| Compound | Space group | Case | Theory | Remark | Result | measured |
|---|---|---|---|---|---|---|
| AgCu2Br3 | Cmcm | - | PBEsol | doubtful | harmonic average of the effective mass of holes over crystal directions 1.822 mₑ | - |
| Li2TiMoO6 | P4/mmm | at 20 gigapascals | PET-MAD-S 1.6 (machine-learned potential) | - | volume 10.3 Å³/atom | - |
| trirutile-type nickel tantalate | - | NSP calculation | revTPSS | doubtful: it includes the strain energy of another functional's geometry | total energy minus that of the run with ferromagnetic starting moments 1067 meV per Ni atom | - |
| Cs2TiGe3O9 | P6_3/m | - | PBE | - | computed band-gap energy 2.98 eV | - |
| LiGeNbO5 | Pnma | ε_[100] = -0.5%, uniaxial | PBE | - | computed lowest direct bandgap 3.707 eV | - |
| Ti2CoAl | P4/mmm | - | MACE-MPA-0 (machine-learned potential) | - | C44 89.73 GPa; ν_H 0.360; aggregate compressional wave velocity V_P 6.104 km s⁻¹; S-wave velocity of the polycrystalline material 2.851 km s⁻¹; θ_D from the mean sound velocity 392.6 K | - |
| vanadium(IV) telluride (VTe2) | - | atomically thin sheet | LDA | doubtful | electronic density of states near the Fermi level (within about 0.2 eV) 0.750 states/eV per atom; spin polarization near the Fermi level -20.35 % | - |
| Li3Ge | Fm-3m | - | r²SCAN+D3(BJ) | - | electronic density of states near the Fermi level (within about 0.2 eV) 0.312 states/eV per atom; average electron speed at the Fermi level 7.930 10⁵ m/s; G_H 27.33 GPa; Young's modulus (Voigt–Reuss–Hill average) 65.60 GPa; C11 51.27 GPa; C12 29.01 GPa | - |
| diantimony trisulfide (Sb2S3) | R-3m | - | optB88-vdW | - | G_H 26.21 GPa; Young's modulus (Voigt–Reuss–Hill average) 64.97 GPa; C11 98.38 GPa; C12 27.50 GPa; C13 24.71 GPa | - |
| α-ditantalum carbide | - | - | PW91 | doubtful | average electron speed at the Fermi level 4.042 10⁵ m/s | - |
| 3R-tantalum(IV) selenide | - | - | LDA | - | electronic density of states near the Fermi level (within about 0.2 eV) 0.802 states/eV per atom; average electron speed at the Fermi level 2.658 10⁵ m/s | - |
| MnFeAs | P-62m | -0.75% (10-10) biaxial strain | PBE | - | volume 12.9 Å³/atom | unstrained MnFeAs (P-62m): volume = 13.38 Å³/atom (diffraction) |